DFT-PBEsol run on Be2C (Fm-3m) finished: lattice constant a = 4.311 Å; vs experiment: a = 4.342 Å (fluorite type)
MS2 run on Na3VB6O13 (P2_12_12_1) finished: lattice constant a = 7.663 Å, lattice constant b = 10.173 Å, lattice constant c = 12.540 Å; vs experiment: a = 7.736, b = 10.188, c = 12.57 Å (273 K, diffraction, on the paper's own axes)
DFT-r2SCAN run on rock-salt EuTe (Fm-3m) finished: lattice constant a = 6.561 Å; vs experiment: a = 6.603 Å (NaCl type)
rev-vdW-DF2 run on C15 TaV2 finished: lattice constant a = 7.087 Å; vs experiment: a = 7.16 Å (MgCu2 type, neutron diffraction)
r2SCANh run on WCl6 (R-3) finished: lattice constant a = 6.272 Å, lattice constant c = 17.196 Å; vs experiment: a = 6.09, c = 16.68 Å (α)
r2SCAN+rVV10 run on Cs2MgSn3Se8 (P2_12_12_1) finished: lattice constant a = 7.930 Å, lattice constant b = 12.675 Å, lattice constant c = 18.502 Å; vs experiment: a = 7.905, b = 12.766, c = 18.474 Å (293 K, diffraction, on the paper's own axes)
DFT-PBE run on La3Ni (Pnma) finished: lattice constant a = 7.177 Å, lattice constant b = 10.250 Å, lattice constant c = 6.606 Å
LAK run on Heusler Pd2ZrSn finished: lattice constant a = 6.716 Å; vs experiment: a = 6.561 Å (cubic MnCu2Al-type full Heusler, 300 K, powder XRD)
BLYP run on K4Nb2S11 (Pca2_1) finished: lattice constant a = 13.912 Å, lattice constant b = 7.712 Å, lattice constant c = 19.057 Å; vs experiment: a = 13.107, b = 7.471, c = 17.966 Å (293 K, diffraction, on the paper's own axes)
DFT-PBEsol run on rock-salt HfC (Fm-3m) finished: lattice constant a = 4.613 Å; vs experiment: a = 4.648 Å (B1)
DFT-PBEsol run on BeBr2 (Ibam) finished: lattice constant a = 5.880 Å, lattice constant b = 10.797 Å, lattice constant c = 5.515 Å; vs experiment: a = 5.569, b = 10.405, c = 5.543 Å (diffraction, on the paper's own axes)
DFT (LDA) run on hcp Ho finished: lattice constant a = 3.454 Å, lattice constant c = 5.408 Å; vs experiment: a = 3.578, c = 5.618 Å (hcp, 297 K)